Compound & Symmetry & Case & experiment & Method & Remark & Result \\
\hline
CdI2-type magnesium diiodide & P3̄m1 & two-dimensional crystal, 1 monolayer & - & r2SCAN+D3(BJ) & - & average nearest-neighbor distance 2.922 Å; thickness between the outermost atoms 3.337 Å; lattice parameter a 4.154 Å \\
TiSiO4 & F-43m & - & - & revPBE & - & calculated widest gap in the density of states around EF 4.157 eV; calculated occupied-unoccupied gap 4.157 eV \\
Ga₂PSb & R3̄m & - & - & PET-OMat-S (machine-learned potential) & - & volume per atom 20.7 A^3/atom \\
TiWO5 & Pmn21 & (100) surface, 9.4 Å film & - & GGA-PBEsol & - & specific surface energy 0.78 J/m^2 \\
Ti2GeNiSi2 & C2 & - & - & optB88-vdW & doubtful: it includes the strain energy of another functional's geometry & Ti₂GeSi₃–Ti₂GeNi₃ mixing energy (C2 endmembers as reference) 124.2 meV atom⁻¹ \\
BaCaF₄(112̄0) & R3̄m & 4.1 Å thick & - & GGA-PBEsol & - & specific surface energy 0.34 J/m^2 \\
Ge₅Si₂Sn & P3m1 & neutral Si-site vacancy (next to 1 Ge and 3 Sn), cell size N_atoms = 32 & - & GFN1-xTB (tight binding) & - & DOS within ~0.4 eV of EF 0.302 states/eV per atom \\
rock salt zirconium mononitride(001) & - & 13.7 Å thick & - & DFT-LDA & - & DOS within ~0.2 eV of EF 0.287 states/eV per atom \\
AgCu₂Sn(001) & Cmcm & 11.0 Å thick & - & DFT-LDA & - & DOS within ~0.2 eV of EF 0.339 states/eV per atom \\
rock salt sodium hydride(110) & - & 6.8 Å thick & - & DFT-LDA & - & calculated direct gap Eg,dir 3.632 eV \\
TiW(010) & Cmmm & 9.0 Å thick & - & WC & - & DOS within ~0.2 eV of EF 1.419 states/eV per atom \\
AlN₅Sc₄(110) & I4/m & 4.9 Å thick & - & PET-OMAD-S (machine-learned potential) & - & specific surface energy 2.19 J/m^2 \\
vacancy-ordered double perovskite Cs2MoCl6 & Fm-3m & - & - & r2SCAN meta-GGA & - & DOS within ~0.2 eV of EF 0.770 states/eV per atom; spin polarization P close to the Fermi level 100 %; largest single-site spin moment (m_max) 1.421 Bohr magnetons \\
AlGa₂InO₆ & Cm & - & - & GGA-PBEsol & doubtful: the cell and its end members may not have kept one structure & Ga₃AlO₆–In₃AlO₆ mixing energy (Cm endmembers as reference) -8.428 meV atom⁻¹ \\
CGe₂O₂ & I4̄m2 & neutral O-site vacancy, biaxial ε∥ = -0.5%, (001) plane in the ordered lattice's basis, cell size 25 atoms, μi at pure-element values & - & SevenNet-0+D3(BJ) (machine-learned potential) & - & defect formation enthalpy ΔHf 2.74 eV \\
B1 aluminium arsenide & - & Si replacing Al, substitution level 1/16 & - & r2SCAN meta-GGA & - & DOS within ~0.4 eV of EF 0.323 states/eV per atom \\
BeCdHgSe3 & P3m1 & (11-20) surface, 6.1 Å film & - & r2SCAN meta-GGA & - & IP 5.94 eV \\
AlIn₇N₈ & Cm & neutral In self-interstitial, cell size N_atoms = 32 & - & r2SCAN meta-GGA & - & largest host-atom relaxation distance 0.881 Å \\
Ga₄In₂PSb₅ & Pm & neutral antisite Sb on the In sublattice (next to 1 P and 3 Sb), cell size N_atoms = 24 & - & GGA-PBE & - & DOS within ~0.4 eV of EF 0.169 states/eV per atom \\
PtSeTe & P3m1 & sheet, 4 layers & - & DFT-LDA & doubtful & workfunction 5.46 eV \\
ZrSnS4 & P2/m & sheet, 3 layers & - & B3LYP & - & electron affinity 6.00 eV \\
AuTl2 & I4/mcm & - & a = 7.26, c = 5.6 Å (diffraction) & GGA-PBE & - & lattice parameter a 7.482 Å; cell parameter along the c axis 5.725 Å \\
Nb₂S₅ & Pmmn & two-dimensional crystal, 1 monolayer & - & rVV10 & - & cleavage energy Ecl 0.28 J/m^2 \\
delta-tungsten mononitride & P6̄m2 & S replacing N, substitution level 1/18 & - & GGA-PBEsol & - & lattice parameter a 2.870 Å; cell parameter along the c axis 2.901 Å; average nearest-neighbor distance at the 6-coordinate dopant site 2.324 Å; volumetric strain based on volume per atom 2.441 % \\